formula; symmetry; system; theory; remark; result; observed
Ag2CdSiSe2S2; C2; -; G0W0 from r²SCAN; -; one-shot GW band gap 1.90 eV; -
TiRh4CdIn2; I4/mmm; -; r²SCAN; -; "shear elastic modulus 59 GPa; Young's modulus 161 GPa"; -
Ca3AlAs3; Pnma; -; r²SCAN; -; compression modulus 50 GPa; -
InSbS4; P2/m; -; rev-vdW-DF2; -; volume per atom 22.9 Å^3/atom; -
Nb2Co3Si; P6_3/mmc; compare: elements; GGA-PBEsol; -; "V_0 (PBEsol) 12.42 Å^3/atom; formation energy calculated with the PBEsol functional -0.528 eV/atom; highest PBEsol on-site magnetic moment 0.00 μB"; -
LaBiO2I2; P4mm; -; HSE; -; calculated lowest direct bandgap 2.76 eV; -
Zr3InN; Cmcm; (130) surface; the study of adsorption in BEEF-vdW (on RPBE's structures); -; BEEF-vdW error estimate for E_ads(N) 0.32 eV; -
platinum ditelluride; R-3m; spin-paired calculation; r²SCAN+D4; -; E_form -0.41 eV/atom; PtTe2 (P-3m1): formation enthalpy -0.28 eV/atom (powder, 298.15 K, calorimetry)
brownmillerite Sr2In2O5; Ima2; -; py-sc-fermi, on r²SCAN+rVV10's energies with HSE06's band edges; for the dopant alone; "log₁₀(n_e/cm⁻³) at 300 K 7.8; E_C − E_F at 300 K 0.65 eV"; -
Zn5In2Te8; I-4m2; -; HSE; -; calculated band-gap energy 1.46 eV; -
MoCr7; R-3m; spin-paired calculation; r²SCAN; -; E_form 0.28 eV/atom; -
perovskite-type SmRh3B; -; -; r²SCAN; -; E_form -0.80 eV/atom; -